First-principles data

Task: estimate the RPBE result for α-Li2O.
Answer: computed lowest direct band-gap energy E_dir 4.706 eV

Q: What does r²SCAN+rVV10 give for the V_Sc⁰ defect in TaScO4 (C2/c) (cell size N_atoms = 24)?
A: The computed largest E_g near the Fermi energy is 3.226 eV and the computed energy separation between the highest filled and lowest empty states is 0.000 eV.

Q: What does HSE06@PBE give for ordered Sn0.25Ge0.75Se0.75Te0.25 (Pm)?
A: The computed largest E_g near the Fermi energy is 0.674 eV and the computed energy separation between the highest filled and lowest empty states is 0.674 eV.

Task: estimate the PBEsol result for a neutral Mo interstitial in MoSiC2 (R3m) (28-atom cell).
Answer: density of electronic states g(E) within roughly 0.4 eV on either side of the Fermi level 0.408 states/eV per atom

Q: What does LDA give for the (0001) surface of trigonal Te (P3121) (7.9 Å film)?
A: The electron work function is 5.24 eV.
When Te (P3121) is measured, the work function is 4.95 eV.

Task: estimate the r²SCAN result for TaTiGe2Si2 (C2).
Answer: density of electronic states g(E) within roughly 0.4 eV on either side of the Fermi level 0.292 states/eV per atom

Task: estimate the PBEsol result for a (100) surface slab of Pd2CaAs2 (slab thickness of about 9 Å, indexed in the ordered cell, As atoms nearest the surface replaced with P) (remark: doubtful).
Answer: density of electronic states g(E) within roughly 0.2 eV on either side of the Fermi level 0.476 states/eV per atom

Q: What does PBEsol give for the (001) surface of K2MnF4 (I4/mmm) (13.1 Å film)?
A: The electron affinity is 1.09 eV.

Q: What does PBEsol give for the (11-20) hexagonal NbB2 surface (10.8-Å-thick slab)?
A: The average nearest-neighbor distance ⟨d_NN⟩ is 1.980 Å, the film thickness (nucleus to nucleus) is 9.275 Å and the shortest nearest-neighbor distance is 1.733 Å.

Q: What does PBE give for the H_i⁰ defect in awaruite (FeNi3) (cell size N_atoms = 32)?
A: The density of electronic states g(E) within roughly 0.4 eV on either side of the Fermi level is 0.858 states/eV per atom, the spin polarization near E_F is -60.40 % and the maximum atom-resolved spin moment is 2.934 μB.

Q: What does PET-OMat-S (machine-learned potential) give for the Sn_Pb⁰ defect in SnPbTe2 (R-3m) (28-atom supercell, elemental reference states)?
A: The E_f is 0.24 eV.

Q: What does PET-OMAD-S (machine-learned potential) give for ordered Ti2Ta0.5Nb0.5Ru3 (Amm2)?
A: The volume is 14.6 Å³ per atom.

Q: What does rev-vdW-DF2 give for a freestanding sheet of WSeTe (P-3m1) (1L nanosheet) (remark: doubtful)?
A: The electron affinity is 3.99 eV.

Task: estimate the PBE result for ordered Al0.75Ga0.25As (P-43m).
Answer: E_f -0.45 eV per atom

Q: What does r²SCAN+rVV10 give for the Sr_Ba defect in RuZrBa2O6 (P4/mmm) (1 in every 8 substituted) (remark: doubtful: it includes the strain energy of another functional's geometry)?
A: The ΔE_sub is 0.20 eV.

Q: What does PBEsol give for the V_Sn⁰ defect (site 1 of 2) in ordered Mg0.5Zn0.5SnO3 (R3) (cell size N_atoms = 40)?
A: The average outward displacement of the defect's nearest neighbors is 0.203 Å and the maximum atomic displacement in the host lattice is 0.277 Å.